## SrMg₂SnSi in #107
DFT-r2SCAN results
K0: 48 GPa

## CoPtF₆ in #148, at 3 GPa
DFT-r2SCAN results
cell volume per atom: 11.6 Å3/atom
expt.: CoPtF6 (R-3) at ambient pressure: volume = 12.46 Å³/atom (diffraction)

## SnGeSi in #164, +5.4% [112̄0]/[11̄00] shear strain
GFN1-xTB (tight binding) results
lowest optical phonon frequency at Γ (imaginary shown as negative): 33.00 cm-1

## wurtzite zinc(II) oxide, uniaxial strain ∥ [11̄00]: -0.5%
PET-OMAD-S+D3(BJ) (machine-learned potential) results
lowest optical phonon frequency at Γ (imaginary shown as negative): 82.06 cm-1
lattice thermal conductivity (κxx + κyy + κzz)/3 at 300 K: 31.00 W m⁻¹ K⁻¹
κph(300 K) perpendicular to the c axis: 30.27 W m⁻¹ K⁻¹
phonon thermal conductivity along the c-axis at 300 K: 32.47 W m⁻¹ K⁻¹
isotropic average of the lattice thermal conductivity tensor at 300 K in the absence of isotopic disorder: 33.69 W m⁻¹ K⁻¹
expt.: unstrained ZnO (P63mc): thermal conductivity = 54 W/(m K) (300 K, handbook value), thermal conductivity = 54 W/(m K) (single crystal, along c, 300 K); unstrained ZnO (wurtzite, P63mc): thermal conductivity = 60 W/(m K) (in the basal plane)

## RbNaTe in #129
DFT-PBEsol results
remark: doubtful; without LO-TO splitting
highest optical phonon frequency at Γ: 190 cm-1

## ThTeF₂ in #59, -2.4% strain along the [001] axis, no transverse cell relaxation
OFR2 results
energy relative to the unstrained structure: 5.109 meV atom⁻¹
uniaxial tensile stress (negative in compression): -3.397 GPa

## YSc₂AlN₄ in #6
DFT-r2SCAN results
cell volume per atom: 13.7 Å3/atom

## ordered In₀.₂Al₀.₈Sb in #44, (001) plane strained biaxially by +3%, remaining dimensions unchanged
DFT-r2SCAN results
remark: doubtful
average electronic part of the relative permittivity: 11.60
direction-averaged n(0): 3.405

## SrSi2 in P-3m1
DFT-r2SCAN results
θD from the mean sound velocity: 391.1 K
expt.: SrSi2 (P4332): Debye temperature = 380 K (polycrystal, from elastic constants, quoted from Hashimoto et al.)

## ZrTi₅N₆ in #123
DFT-PBEsol results
mean density of states in a window of roughly ±0.4 eV centred on EF: 0.401 states/eV per atom

## BeZnS₂ in #115
WC results
hole effective mass mh* harmonically averaged over directions: 0.434 m_0

## BiSbSTe2 in Cm, +1% uniaxial strain along [010]
r2SCAN+D3(BJ) results
lowest optical phonon frequency at Γ (imaginary shown as negative): -40.61 cm-1

## HfV₂S₂Se₃Te in #8
optPBE-vdW results
mean density of states in a window of roughly ±0.4 eV centred on EF: 0.502 states/eV per atom
spin polarization near EF: 34.74 %
maximum spin magnetic moment on a single atom: 1.015 μB
alloy formation enthalpy from the Cm parent compounds Hf₃S₂Se₃Te and V₃S₂Se₃Te: 33.49 meV atom⁻¹

## Na2TlPO4 in I-42m
DFT-HSE06 results
formation energy: -2.05 eV atom⁻¹

## Gd₃ScS in #221
MACE-MPA-0 (machine-learned potential) results
remark: without LO-TO splitting
highest optical phonon frequency at Γ: 301 cm-1

## Ag₅Al in #123, at 3 GPa
WC results
remark: without LO-TO splitting
highest optical phonon frequency at Γ: 272 cm-1

## 4H-ZnS in P63mc, +3.6% biaxial strain in the (0001) plane
Stillinger-Weber (force field) results
cell volume per atom: 20.4 Å3/atom
expt.: unstrained ZnS (4-layer polytype, P63mc): volume = 19.81 Å³/atom (diffraction)

## Y₆P₃TeSe₂ in #12, fixed Sc₆P₃TeSe₂ cell
PET-MAD-S 1.6 (machine-learned potential) results
remark: without LO-TO splitting
highest optical phonon frequency at Γ: 395 cm-1

## Cs₂PdH₃Cl in #38
DFT-HSE06 results
cell volume per atom: 26.4 Å3/atom

## TlSbTeO₆ in #149, (0001)-plane biaxial strain: -1%
LMBJ results
calculated Eg (direct): 3.222 eV

## LaIrP in #194
WC results
formation energy: -1.17 eV atom⁻¹

## LiH (lithium hydride) in #160
BLYP results
cell volume per atom: 8.4 Å3/atom
expt.: LiH (Fm-3m): volume = 8.16 Å³/atom (diffraction)

## TaRuIrRh in #47
DFT-PBEsol results
lowest optical phonon frequency at Γ (imaginary shown as negative): 127.9 cm-1
electron-phonon interaction constant lambda: 0.366
electronic mean free path ℓ at 300 K: 9.493 nm

## CsYCdBr₆ in #149
PET-OMAD-S+D3(BJ) (machine-learned potential) results
remark: doubtful: it relaxed to a cell whose proportions differ from the given one's by over 8%
formation energy: -1.76 eV atom⁻¹

## Cs₃NaS in #221
DFT-HSE06 results
formation energy: -0.59 eV atom⁻¹

## AgInC₄N₄ in #215
r2SCAN+D3(BJ)-ATM results
formation energy: 0.47 eV atom⁻¹

## IrCoCuAl₃ in #99
DFT-HSE06 results
net magnetic moment μ: 0.12 Bohr magnetons per atom

## Hf₃Te₂ in #139
DFT (LDA) results
mean density of states in a window of roughly ±0.4 eV centred on EF: 0.593 states/eV per atom

## Hf2Zr4B3C in C2
WC results
mean density of states in a window of roughly ±0.2 eV centred on EF: 0.617 states/eV per atom

## BaHgSe2 in Amm2, +1% uniaxial strain along [100]
PET-MAD-S 1.6 (machine-learned potential) results
energy relative to the unstrained structure: 0.451 meV atom⁻¹
uniaxial tensile stress (negative in compression): 0.458 GPa

## Ta₂Pb in #139
DFT-PBEsol results
remark: without LO-TO splitting
highest optical phonon frequency at Γ: 162 cm-1

## 2H-copper(I) aluminate in #194, (112̄0)-plane biaxial strain: -2%
DFT-r2SCAN results
energy relative to the unstrained structure: 13.66 meV atom⁻¹
mean in-plane stress σ∥ (positive = tensile): -11.06 GPa